Crystal; Space group; Case; Theory; Result; experiment
W2S3Se; -; sheet, -1% uniaxial strain in its plane, at right angles to a shortest lattice vector; PBEsol; "lattice constant a 3.183 Å; lattice constant b 5.441 Å; mean distance to the nearest neighbour 2.412 Å; height between the outermost atoms 3.300 Å; shortest distance from S to its first shell of neighbours 2.385 Å; longest distance from S to its first shell of neighbours 2.406 Å"; -
Ni5Pt; P2/m; -; PBE; magnetic moment 0.59 μB per atom; -
umangite (Cu3Se2); -; -; PBEsol; volume 16.9 Å³ per atom; volume = 17.56 Å³/atom (diffraction)
CrN2Ti; P-3m1; -; PET-OMat-S (machine-learned potential); "shear modulus (Hill average) 137.2 GPa; Young's modulus (Hill average) 342.1 GPa; elastic constant C11 425.3 GPa; elastic constant C12 134.2 GPa; elastic constant C13 145.8 GPa; elastic constant C33 336.5 GPa"; -